DFT results

orthorhombic Pd₅PtGe₃ (Amm2, orthorhombic) by r2SCAN -> formation energy from the elements -0.52 eV atom⁻¹
hexagonal YCuSn (P6₃mc, hexagonal) by SCAN+rVV10 -> V/N 20.9 Å³ per atom
cubic PdZn₇ (Fm3̄m, cubic) by PET-OMAD-S (machine-learned potential) -> bulk elastic modulus 104 GPa
pyrite-type SnO₂, -0.5% uniaxial strain parallel to [111] by HSE06 -> calculated lowest direct band-gap energy E_dir 2.789 eV, strain energy E_s 0.276 meV per atom, tension-positive uniaxial stress -1.616 GPa; vs observed: unstrained SnO2 (rutile, P42/mnm): band gap 3.8 eV (powder, UV-vis-NIR diffuse reflectance)
tetragonal SnTe₃ (P4/mmm, tetragonal) by r2SCAN -> lattice parameter a 4.477 Å, lattice parameter c 6.456 Å, volumetric mass density 6.436 g cm⁻³, average nearest-neighbor distance 3.166 Å
delafossite YCuO₂ (R3̄m, rhombohedral), -2% uniaxial strain parallel to [112̄0] by r2SCAN -> lattice parameter c 17.09 Å, volumetric mass density 5.054 g cm⁻³, average nearest-neighbor distance 1.925 Å, minimum first-shell distance around Y 2.269 Å, longest Y–neighbour distance in the first coordination sphere 2.287 Å, average transverse strain 0.488 %; vs observed: unstrained YCuO2 (3-layer polytype, R-3m): a = 3.53, c = 17.13 Å (powder)
TiGaB (P-6m2), +1% biaxial strain in the (0001) plane, other dimensions held by MACE-MPA-0 (machine-learned potential) -> strain energy E_s 4.089 meV per atom, mean in-plane stress σ_∥ (positive = tensile) 5.112 GPa
cubic MgRuCoSi (F4̄3m, cubic) by HSE06 -> density of states within about 0.2 eV of the Fermi energy 0.247 states/eV per atom, mean Fermi velocity ⟨v_F⟩ 8.976 10⁵ m/s
galena (PbS) by evGW@r2SCAN -> calculated electronic band gap 1.02 eV; vs observed: band gap 0.42 eV (NaCl type)
RhSn2 (I4/mcm) by r2SCAN -> volumetric mass density 9.565 g cm⁻³, average nearest-neighbor distance 2.802 Å, lattice parameter a 6.433 Å, lattice parameter c 5.712 Å, avg. NN distance at the Rh site (10 neighbors) 2.813 Å; vs observed: a = 6.412, c = 5.655 Å (high-temperature form, CuAl2 type (C16), X-ray diffraction); RhSn2 (CoGe2 type): density 9.39 g/cm³ (low-temperature form)
tetragonal K₂PdH₂ (I4/mmm, tetragonal) by TM -> electron band mass 0.30 m_e
tetragonal AgZnAsO₄ (I4̄, tetragonal) by MACE-MPA-0 (machine-learned potential) -> formation energy from the elements -1.23 eV atom⁻¹
hexagonal FrLuTe₂ (P6₃/mmc, hexagonal) by PBEsol -> bulk elastic modulus 31 GPa
cubic WRu₂Zn (Fm3̄m, cubic), 10 GPa by PBEsol -> density of states within about 0.2 eV of the Fermi energy 0.153 states/eV per atom, mean Fermi velocity ⟨v_F⟩ 5.393 10⁵ m/s
Sr4Pd4SbAs3 (Imm2) by r2SCAN -> volumetric mass density 6.298 g cm⁻³, average nearest-neighbor distance 2.757 Å, lattice parameter a 4.353 Å, b lattice parameter 18.13 Å, lattice parameter c 7.503 Å, Sb–neighbour distance averaged over the 3 closest atoms 2.591 Å
AlB2-type HfB₂ by PBEsol -> out-of-plane (c-axis) ρλ product 23.95 10⁻¹⁶ Ω m²